CdMg3Se3Te in R3m was studied in HSE, where its volume equals 29 Å³/atom.
Within r2SCAN+D3(BJ), Al2PNbO8 in Cmmm is found to have an electron effective mass of 1.07 m_e.
Within GW (G0W0@r2SCAN), orthorhombic perovskite SrZrO3 in Pnma (ε_biax = -1% in the (001) plane) is found to have a theoretical band gap of 5.5 eV.
Cd2AuZn3 in R-3m was studied in r²SCAN, where its volume equals 17 Å³/atom.
CdHgSeTe in P-6m2 was studied in DFT-LDA (remark: doubtful: it includes the strain energy of another functional's geometry), where its formation energy equals -0.2 eV/atom.
Ag in Fm-3m (+3% biaxial strain in the (111) plane) was studied in GGA-PBEsol, where its density of states within about 0.2 eV of the Fermi level equals 0.268 states/eV per atom, its mean Fermi velocity equals 14.06 10⁵ m/s, its Drude plasma energy (mean over directions) equals 9.066 eV, its Drude plasma energy (in the basal plane) equals 9.004 eV, its Drude plasma energy (along c) equals 9.189 eV and its resistivity times mean free path, ρλ (mean over directions) equals 8.553 10⁻¹⁶ Ω m². As measured, unstrained Ag (Fm-3m) has a plasma energy of 9.17 eV (Drude fit to measured dielectric function), a plasma energy of 9.2 eV (Drude fit with constant interband permittivity) and a plasma energy of 9.2 eV (optical constants).
LaScO3 in P21/m was studied in r2SCAN+rVV10 (remark: doubtful), where its hole mass (harmonic mean over directions) equals 2.226 m_e.
Within SCAN, Pb2GeSn in Pmm2 (remark: doubtful: it includes the strain energy of another functional's geometry) is found to have a formation energy of 0.1 eV/atom.
Within TM, AlVW in P3m1 is found to have a volume of 15 Å³/atom.
NaLi2Zr3Rh3Sn3 in Imm2 was studied in PET-MAD-S 1.6+D3(BJ) (machine-learned potential), where its lowest optical phonon at the zone centre (negative if imaginary) equals 78.90 cm⁻¹.
Within HSE, VCrB2 in Amm2 (at p = 10 GPa) is found to have a volume of 8 Å³/atom.
Within AM05, ZrNi5 in Cmmm is found to have a density of states within about 0.2 eV of the Fermi level of 1.000 states/eV per atom.
Zn6S4SeTe in P3m1 was studied in GW (G0W0@HSE06), where its theoretical band gap equals 1.7 eV.
Hf2SnSSe5 in P3m1 was studied in DFT-LDA (remark: doubtful: it includes the strain energy of another functional's geometry), where its formation energy equals -1.0 eV/atom.
Within HSE, B2 CoAl in Pm-3m (+2% biaxial strain in the (111) plane) (remark: without LO-TO splitting) is found to have a highest zone-center phonon of 349 cm-1.
LiBaInBi2 in I-4m2 was studied in PET-OMat-S (machine-learned potential) (remark: without LO-TO splitting), where its highest zone-center phonon equals 216 cm-1.
ScZrAl4 in F-43m was studied in MACE-MPA-0 (machine-learned potential), where its volume equals 18 Å³/atom.
Within r²SCAN, Na4H2O2BrCl in Pm (remark: doubtful) is found to have a hole mass (harmonic mean over directions) of 1.230 m_e.
Within PBEsol+D3, hcp Cd is found to have a volume of 20 Å³/atom. Measurements on Cd (P63/mmc) find a volume of 21.59 Å³/atom (diffraction).
Within r2SCAN+D4, delafossite CuAlO2 in R-3m (+0.8% uniaxial strain along [11-20]) (remark: without LO-TO splitting) is found to have a highest zone-center phonon of 778 cm-1. Experimentally, unstrained CuAlO2 (delafossite, R-3m) has a highest zone-centre phonon of 767 cm⁻¹ (powder, Raman spectroscopy).
Within r²SCAN, GaAl5As6 in Pmm2 is found to have a shear modulus (Hill average) of 45.53 GPa, a Young's modulus (Hill average) of 113.8 GPa, a Poisson's ratio (Hill average) of 0.250, a Vickers hardness (empirical estimate) of 6.876 GPa and a longitudinal speed of sound in a polycrystal of 5.872 km/s.
Within rev-vdW-DF2, FeAsS4 in C2/m (remark: not the ground state; doubtful: it includes the strain energy of another functional's geometry) is found to have a formation energy of -0.3 eV/atom.
Within GGA-PBEsol, CsNa2BiBr6 in R3 (ε_biax = -1.2% in the (0001) plane) is found to have a static dielectric constant of 8.
Within GGA-PBEsol, Ba3MgO in Pm-3m is found to have a bulk modulus of 30 GPa.
Within HSE03, Ni6In5Sn in R32 (+1.5% [0001]/[1-100] shear strain) is found to have a theoretical band gap of 0.0 eV.
Zn4SeTe3 in P3m1 was studied in r²SCAN, where its volume equals 27 Å³/atom.
Within GGA-PBEsol, KHgBiBr3Cl3 in P1 (remark: doubtful: it relaxed to a cell whose proportions differ from the given one's by over 8%) is found to have a lowest optical phonon at the zone centre (negative if imaginary) of 24.01 cm⁻¹, a mean electronic relative permittivity of 3.699 and a long-wavelength refractive index (mean over directions) of 1.923.
Within MACE-MPA-0 (machine-learned potential), Pt2Mo-type VNi2 (ε_biax = +0.8% in the (010) plane) is found to have a volume of 12 Å³/atom. When unstrained VNi2 (Immm) is measured, the volume is 11.57 Å³/atom (diffraction).
Within r²SCAN, rutile SnO2 in P42/mnm (+2.4% biaxial strain in the (110) plane) (remark: without LO-TO splitting) is found to have a highest zone-center phonon of 731 cm-1. In experiments on unstrained SnO2 (rutile, P42/mnm), the highest zone-centre phonon is 776 cm⁻¹ (single crystal, B2g, Raman).
LaTiGaGe2 in I-4m2 was studied in r²SCAN (remark: doubtful), where its resistivity at 300 K equals 155 μΩ cm.
Within MVS, RbTaOI4 in C2 is found to have an electron effective mass of 1.51 m_e.
BaSrO4 in Cmmm (-0.5% biaxial strain in the (100) plane) was studied in PBEsol+D3, where its theoretical smallest direct gap equals 2.411 eV.